DFT results

TaHfCN [No. 1], substitutional molybdenum on the hafnium site (site 2 of 3), 1 in 6 | r²SCAN+SOC | DOS near E_F (about ±0.4 eV) 0.295 states/eV per atom
Co₃Ti₃Si₂Ge [No. 174] | revPBE | DOS near E_F (about ±0.4 eV) 0.762 states/eV per atom | spin polarization near E_F 4.05 % | largest on-site spin moment 0.177 μB
Sn₂Ta₂Se₃S₅, freestanding sheet | DFT-PBE | DOS near E_F (about ±0.4 eV) 0.316 states/eV per atom
Tl4Al4P4Sb3As [P3m1] | DFT-PBEsol | DOS near E_F (about ±0.4 eV) 0.196 states/eV per atom
PdBi₂ [No. 139], substitutional arsenic on the bismuth site, under -1.2% of biaxial strain in the (001) plane, 1 in 18 | vdW-DF-C09 | DOS near E_F (about ±0.4 eV) 0.385 states/eV per atom
SnGe₅ [No. 44], substitutional arsenic on the germanium site (next to 2 Ge and 2 Sn), under +1.6% of biaxial strain in the (100) plane ({110} on the underlying cubic axes), 10% As | DFT-PBE | DOS near E_F (about ±0.4 eV) 0.245 states/eV per atom
titanium aluminide (TiAl) [No. 187] | DFT-PBE | DOS near E_F (about ±0.4 eV) 1.099 states/eV per atom
Zr2CS MAX phase [P63/mmc], Hf substituting for Zr, 25% Hf | DFT (LDA) | DOS near E_F (about ±0.4 eV) 0.215 states/eV per atom
ZrHf₂Se₅Te, freestanding sheet | DFT-PBE (remark: doubtful) | DOS near E_F (about ±0.4 eV) 0.140 states/eV per atom
Pt₄GeSi₃ [No. 6], substitutional antimony on the silicon site (site 2 of 3), 1 in 12 | DFT (LDA) | DOS near E_F (about ±0.4 eV) 0.287 states/eV per atom
InAuTe₂ [No. 160], substitutional silicon on the indium site, 14.3% Si | PBE+D3(BJ) | DOS near E_F (about ±0.4 eV) 0.233 states/eV per atom
Sc₆B₂TlSn [No. 225] | DFT (LDA) | DOS near E_F (about ±0.4 eV) 0.540 states/eV per atom | Voigt–Reuss–Hill shear modulus 69.74 GPa | VRH Young's modulus 166.3 GPa | polycrystalline Poisson's ratio ν (Hill average) 0.192 | longitudinal wave velocity of the polycrystalline aggregate 5.839 km s⁻¹ | polycrystalline shear wave velocity 3.604 km s⁻¹
A15 niobium-tin [No. 223], neutral antisite tin on the niobium sublattice, 32-atom cell | DFT-PBEsol | DOS near E_F (about ±0.4 eV) 0.921 states/eV per atom
AlRe₂B₂ [No. 65], neutral vacant aluminum site, 25-atom cell | DFT-PBEsol | DOS near E_F (about ±0.4 eV) 0.307 states/eV per atom
Al₄Ni [No. 166], neutral interstitial aluminum, 35-atom cell | DFT-PBE | DOS near E_F (about ±0.4 eV) 0.399 states/eV per atom
Cu₆RhIr [No. 187], neutral antisite iridium on the copper sublattice (site 1 of 2), 24-atom cell | DFT-PBE | DOS near E_F (about ±0.4 eV) 0.868 states/eV per atom
TiHfN₂ [No. 123], substitutional chlorine on the nitrogen site (next to 4 Hf and 2 Ti), under +2% of biaxial strain in the (001) plane, 1 in 16 | DFT-PBEsol | DOS near E_F (about ±0.4 eV) 0.412 states/eV per atom
GaCu₂Ba [No. 166] | DFT-r2SCAN | DOS near E_F (about ±0.4 eV) 0.490 states/eV per atom
Mg2Pr [Fd-3m] | DFT-r2SCAN | DOS near E_F (about ±0.4 eV) 1.660 states/eV per atom | spin polarization near E_F 55.68 % | largest on-site spin moment 2.222 μB; vs experiment: ordered moment 2 μB (for Pr, neutron powder diffraction)
NiPdIr₂Ge₄ [No. 6] | DFT-r2SCAN | DOS near E_F (about ±0.4 eV) 0.253 states/eV per atom
GaIn₂Te₂Se [No. 156], neutral vacant indium site (next to 6 Te), 24-atom cell | TPSS | DOS near E_F (about ±0.4 eV) 0.375 states/eV per atom
TiHf₂Se₆ [No. 12] | optB88-vdW | DOS near E_F (about ±0.4 eV) 0.199 states/eV per atom
SnTi₂ZrS₈ [No. 12], substitutional chlorine on the sulfur site (site 4 of 4), 12.5% Cl | r²SCAN+rVV10 | DOS near E_F (about ±0.4 eV) 0.275 states/eV per atom
CoBi3 [Pnma], In substituting for Bi (site 3 of 3), 4.17% In | DFT-r2SCAN | DOS near E_F (about ±0.4 eV) 0.589 states/eV per atom
Pt [Fm-3m], neutral Pt vacancy, 27-atom cell | DFT-PBE | DOS near E_F (about ±0.4 eV) 1.500 states/eV per atom
MoSi₄C₅ [No. 156], neutral interstitial silicon, 40-atom cell | DFT-PBEsol | DOS near E_F (about ±0.4 eV) 0.217 states/eV per atom
Ta [Im-3m] | DFT-r2SCAN | DOS near E_F (about ±0.4 eV) 1.211 states/eV per atom | direction-averaged Drude plasma frequency 9.115 eV | orientationally averaged ρλ figure of merit 4.214 10⁻¹⁶ Ω m²; vs experiment: plasma energy 6.2 eV
SnAlCu₃Ag₃ [No. 6], substitutional zinc on the copper site (site 1 of 3), 1 in 12 | DFT-PBE | DOS near E_F (about ±0.4 eV) 0.278 states/eV per atom
Cu₃AgPt [No. 160], neutral antisite silver on the platinum sublattice, 35-atom cell | r²SCAN+SOC | DOS near E_F (about ±0.4 eV) 0.341 states/eV per atom
Hf4Al2CN [P-3m1] | DFT-PBE | DOS near E_F (about ±0.4 eV) 0.340 states/eV per atom
TiZr₃N₂ [No. 38], neutral vacant zirconium site (site 1 of 2), 24-atom cell | DFT-PBE | DOS near E_F (about ±0.4 eV) 0.643 states/eV per atom
Sn₂CuAg₅ [No. 6], substitutional lead on the tin site (site 1 of 2), 25% Pb | DFT-r2SCAN | DOS near E_F (about ±0.4 eV) 0.252 states/eV per atom